compound & space group & system & functional & remark & result & experiment \\
\hline
AuBr & P42/ncm & sheet, 1 layer & HSE06 & - & CBM depth below vacuum 3.1 eV & - \\
MnCr2O4 & I41md & P substituting for O (site 1 of 2), 1 in 16 & PBEsol & doubtful & substitutional energy 4.9 eV & - \\
monoclinic NiCu₅ & C2/m & (010) surface, 11.3 Å thick film & PBEsol & - & vacuum work function 4.6 eV & - \\
monoclinic TaMnGe₄ & C2/m & (100) surface, 8.2 Å thick film & PBEsol & - & vacuum work function 4.6 eV & - \\
triclinic AlIn₅P₂As₃Sb & P1 & neutral missing P atom (next to 1 Al and 3 In), 36-atom host supercell & r²SCAN & - & calculated maximum bandgap in the neighbourhood of the Fermi energy 0.288 eV; calculated gap between the highest occupied and lowest unoccupied levels 0.000 eV & - \\
tetragonal CuZnAl₄ & I422 & - & PET-MAD-S 1.6 (machine-learned potential) & - & formation energy from the elements -0.1 eV per atom & - \\
Cu & - & - & LAK & - & near-Fermi-level density of states (DOS, window half-width ≈ 0.4 eV) 0.310 states/eV per atom; intraband plasma frequency ωp (isotropic average) 9.316 eV; product of resistivity and electron mean free path, averaged over directions 6.602 10⁻¹⁶ Ω m² & plasma energy = 8.9 eV \\
AlN & - & (112̄0) surface, 7.8 Å thick film & HSE03 & - & calculated direct gap Eg,dir 3.671 eV & bulk AlN (wurtzite, P63mc): band gap = 6.2 eV (300 K, direct) \\
B2 RuSi & - & (110) surface, 12.5 Å thick film & LDA & - & calculated electronic band gap 0.0 eV & bulk RuSi (P213): band gap = 0.31 eV (activated resistivity) \\
γ′-TiCo₃ & - & (111) surface, 6.1 Å thick film & PBE & - & net magnetic moment μ 0.7 Bohr magnetons per atom & - \\
tetragonal Hf₂Pd & I4/mmm & - & MACE-MPA-0 (machine-learned potential) & - & formation energy from the elements -0.5 eV per atom & - \\
trigonal FeI₂ & P3̄m1 & neutral interstitial Fe, 24-atom host supercell & rev-vdW-DF2 & - & near-Fermi-level density of states (DOS, window half-width ≈ 0.4 eV) 0.968 states/eV per atom; electron spin polarization in an energy window around EF -27.28 %; M_tot per cell 5.298 Bohr magnetons; max. atomic spin moment ms 3.313 Bohr magnetons & - \\